DFT results

Formula	Space group	Case	Functional	Remark	Result	experiment
cubic perovskite LaScO3	Pm-3m	-	DFT-PBE	-	V/N 13.5 A^3/atom	LaScO3 (Pnma): volume = 13.31 Å³/atom (diffraction)
Al₃As₂Sb	P2/m	-	DFT-PBEsol	-	N(E) within ~0.4 eV of E_F 0.393 states/eV per atom	-
GaIn₂As₃	P3m1	-	LDA (VWN)	-	calculated energy gap 0.00 eV	-
PbVNAs	P3m1	-	PET-OMat-S (machine-learned potential)	-	Hill shear modulus 9.54 GPa; Young's modulus (Voigt–Reuss–Hill average) 27.50 GPa; elastic constant C11 150.2 GPa; elastic constant C12 108.6 GPa; elastic constant C13 39.16 GPa; elastic constant C33 91.53 GPa	-
InGaAlN₃	P3m1	-	SevenNet-l3i5 (machine-learned potential)	-	wavenumber of the lowest-lying optical phonon at the Brillouin zone centre (negative if imaginary) 95.35 cm^-1	-
SrZn₂Sb₂	P3̄m1	at a pressure of 8 GPa	DFT-PBEsol	doubtful	N(E) within ~0.2 eV of E_F 0.044 states/eV per atom	-
LaGe2TaO6	P4/mmm	-	LAK	doubtful: it includes the strain energy of another functional's geometry	enthalpy of formation -1.70 eV per atom	-
Ge	P43212	-	MACE-MPA-0 (machine-learned potential)	-	V/N 22.0 A^3/atom	volume = 20.45 Å³/atom (diffraction)
In₃Sb	Pmm2	-	DFT-PBE	-	V/N 27.7 A^3/atom	-
TiSi₃C₄	P4̄m2	-	DFT-PBE	-	calculated energy gap 1.07 eV	-
In2AlSb3	P3m1	-	DFT-PBEsol	-	elastic constant C44 20.41 GPa; polycrystalline Poisson's ratio ν (Hill average) 0.284; calculated Vickers hardness (empirical relation) 3.485 GPa; isotropic aggregate V_P 3.818 km/s; transverse acoustic velocity v_T in polycrystalline form 2.097 km/s; θ_D from the mean sound velocity 217.4 K	-
Bi2MnFeO6	R3	-3% biaxial strain in the (0001) plane	SevenNet-l3i5 (machine-learned potential)	-	energy relative to the unstrained structure 9.100 meV per atom; mean biaxial stress (tension positive) -5.426 GPa	-
In₃AsSb₂	Imm2	+1.5% uniaxial strain parallel to [100]	DFT-PBE	-	longest In–X distance (X = first-shell neighbor) 2.875 angstrom; mean strain normal to the load axis -0.440 %	-
Sc₅AlN₆	C2/m	under biaxial strain of +2% in the (001) plane, other dimensions fixed	DFT-PBEsol	-	calculated smallest direct gap 0.166 eV	-
Fe3SSe2	P-6m2	-2.4% uniaxial strain along [1-100], other dimensions held	DFT-PBE	-	magnetic moment 0.94 μB/atom	-
GaSBr	-	2D sheet, same cell size and shape as CrSBr	DFT-PBE	-	orientationally averaged effective hole mass (harmonic average) 0.433 m₀	-
HfAuGa	P-6m2	-	PET-OMat-S (machine-learned potential)	-	V/N 18.2 A^3/atom	-
CdZnTe₂	P3m1	-1.5% uniaxial strain parallel to [112̄0]	DFT-PBE	-	energy relative to the unstrained structure 1.157 meV per atom; uniaxial stress σ (positive in tension) -0.686 GPa	-
In₄SbAs₃	P3m1	(0001) in-plane biaxial strain of +0.8%	DFT-PBE	-	energy relative to the unstrained structure 1.150 meV per atom; mean biaxial stress (tension positive) 0.716 GPa	-
η-Cu₂In	P6₃/mmc	-	DFT (LDA)	-	N(E) within ~0.2 eV of E_F 0.220 states/eV per atom	-
VNbO₄	Cmmm	-	DFT-PBE	-	N(E) within ~0.2 eV of E_F 0.565 states/eV per atom; spin polarisation in the vicinity of the Fermi level 83.04 %; maximum local spin moment 1.225 μ_B	-
HfZr₃CN₃	R3m	(0001) in-plane biaxial strain of -1.2%	DFT-PBE	-	calculated energy gap 0.00 eV	-
rock-salt ZrN	Fm-3m	-	DFT (LDA)	-	N(E) within ~0.2 eV of E_F 0.321 states/eV per atom; mean Fermi velocity ⟨v_F⟩ 10.51 10⁵ m/s; Hill shear modulus 168.3 GPa; Young's modulus (Voigt–Reuss–Hill average) 421.4 GPa; elastic constant C11 623.1 GPa; elastic constant C12 113.9 GPa	shear modulus = 153 GPa (rock salt, average shear modulus), Young's modulus = 510 GPa (fcc), C11 = 471 GPa (rock salt), C12 = 88 GPa (rock salt)
SnZr₂S₆	-	2D sheet	DFT-PBEsol	-	calculated energy gap 0.64 eV	-